Computed values

| Crystal | Symmetry | System | Theory | Remark | Result | measured |
|---|---|---|---|---|---|---|
| rhombohedral bismuth(III) iodide | - | 2D form, 2-layer | HSE06@PBE | - | calculated smallest direct gap 3.205 eV | bulk BiI3 (R-3): smallest direct gap = 1.96 eV (single crystal, spectroscopic ellipsometry) |
| PdSn | Pnma, orthorhombic | - | SCAN | - | density of states within about 0.2 eV of the Fermi level 0.221 states/eV per atom | - |
| CSiO4 | I41md, tetragonal | - | HSE06@PBE | - | calculated widest gap near the Fermi level 7.106 eV; calculated gap between filled and empty levels 7.106 eV | - |
| W3MoSe4Te4 | Pm | - | rVV10 | - | calculated gap between filled and empty levels 0.000 eV | - |
| corundum-type diindium trioxide | R-3c, rhombohedral | (0001) surface plane, slab thickness = 4.9 Å | HSE06@PBE | - | electron affinity 4.12 eV | In2O3 (Ia-3): electron affinity = 4.5 eV |
| TaVC2 | P4/mmm, tetragonal | neutral vanadium monovacancy, 32-site supercell | DFT (PBEsol) | - | density of states within about 0.4 eV of the Fermi level 0.431 states/eV per atom | - |
| In2Ga2AlP5 | Imm2 | - | PET-OMat-S (machine-learned potential) | - | energy of formation -0.37 eV per atom | - |
| BN | Fmm2 | sheet, 3 layers | rev-vdW-DF2 | - | cleavage energy 0.37 J/m² | - |
| AuSbTe2 | R3m, rhombohedral | (11-20) surface plane, slab thickness = 8.3 Å | DFT (PBE) | - | mean distance to the nearest neighbour 2.741 Å; distance between the film's outermost nuclei 8.543 Å; shortest distance between two atoms 2.616 Å | - |
| ordered Zr0.75Ti0.25N | Pm-3m, cubic | neutral antisite titanium on the zirconium sublattice, 32-site supercell | DFT (PBEsol) | - | density of states within about 0.4 eV of the Fermi level 0.380 states/eV per atom | - |
| Ge3C5 | P-43m, cubic | - | PBE+SOC | - | hole mass (harmonic mean over directions) 0.510 m_e | - |
| stishovite (silicon(IV) oxide) | P42/mnm, tetragonal | (100) surface plane, slab thickness = 4.2 Å | DFT (PBE) | - | electron affinity 4.28 eV | SiO2 (amorphous): electron affinity = 0.9 eV (298 K) |
| LaYCl6 | P-6, hexagonal | - | r2SCAN meta-GGA | - | energy of formation -2.68 eV per atom | - |
| Nb3S4 | P63/m, hexagonal | neutral niobium monovacancy, supercell of 28 atoms, under sulfur-rich conditions | MACE-MPA-0 (machine-learned potential) | - | defect formation energy -0.33 eV | - |
| ordered Mg0.5Zn0.5O | P3m1, trigonal | - | DFT (PBE) | doubtful: it includes the strain energy of another functional's geometry | energy of formation -2.08 eV per atom | - |
| NbMo | Cmmm, orthorhombic | (010) surface plane, slab thickness = 13.6 Å | DFT (PBEsol) | - | mean distance to the nearest neighbour 2.721 Å; distance between the film's outermost nuclei 11.37 Å; shortest distance between two atoms 2.660 Å | - |
| GST-124 | R3m, rhombohedral | 2D form, 1-layer | rev-vdW-DF2 | doubtful | ionization potential 5.32 eV | - |
| fcc cobalt metal | - | (111) surface plane, slab thickness = 6.1 Å | DFT-LDA | doubtful | net moment 1.66 μB per atom | - |
| HfZrN2S | Cm, monoclinic | - | DFT (PBEsol) | - | volume 13.8 Å³ per atom | - |
| ordered AsSbSe0.5Te2.5 | Cm, monoclinic | neutral arsenic monovacancy (next to 6 Te), 30-atom supercell, referenced to the pure elements | PET-MAD-S 1.6 (machine-learned potential) | - | defect formation energy 0.79 eV | - |
| Ti2W2AlC3 | P3m1, trigonal | - | DFT (PBE) | - | density of states within about 0.4 eV of the Fermi level 0.297 states/eV per atom | - |
| alpha-elemental tin | - | substitutional phosphorus atom, 1 of 32 replaced | DFT (PBEsol) | - | density of states within about 0.4 eV of the Fermi level 0.145 states/eV per atom | - |
| SrMg2CO | P3m1 | (11-20) surface, 3.7 Å film | DFT (PBEsol) | - | mean distance to the nearest neighbour 2.126 Å; distance between the film's outermost nuclei 1.890 Å; shortest distance between two atoms 1.951 Å | - |
| MgCdGe2As4 | I-4 | - | DFT (PBEsol) | doubtful: the gap is so narrow that the bands may be inverted | mean electron mass 0.03 electron masses | - |
| ordered Hf0.5Zr1.5CSi | Pm, monoclinic | - | r2SCAN meta-GGA | - | mean distance from Zr to its 7 nearest neighbours 2.635 Å; mean distance from Hf to its 7 nearest neighbours 2.646 Å | - |
| ScAlO3 | R-3 | neutral Sc vacancy, 40-atom cell | r2SCAN meta-GGA | - | net spin moment of the cell 3 μB; largest spin moment on one atom 0.449 μB | - |
| Co2AlPb2 | P-3m1 | neutral Al vacancy, 30-atom cell, from the pure elements | DFT-LDA | - | defect formation energy 2.62 eV | - |
| YInAl2O6 | R32, rhombohedral | - | DFT (PBEsol) | doubtful: the cell and its end members may not have kept one structure | energy of mixing from YAlO3 and InAlO3 in the R-3c structure 12.98 meV/atom | - |
| BiSbTe3 | - | neutral antisite bismuth on the antimony sublattice in a sheet, 20-atom supercell, referenced to the pure elements | r2SCAN meta-GGA | doubtful: it includes the strain energy of another functional's geometry | defect formation energy -0.36 eV | - |
| ordered Ba0.5Sr0.5Zr0.5Ti0.5O3 | Pm, monoclinic | - | rigid-ion Morse (force field) | doubtful | bulk modulus 172 GPa | - |
| Ti2PdNiSi2 | Pmc21, orthorhombic | - | MACE-MPA-0 (machine-learned potential) | - | energy of formation -0.83 eV per atom | - |
| Hg2P3Cl | C2/c, monoclinic | (001) surface plane, slab thickness = 7.5 Å | DFT (PBEsol) | doubtful: a missing or small moment may come from starting with too little spin, or none | ionization potential 5.29 eV | - |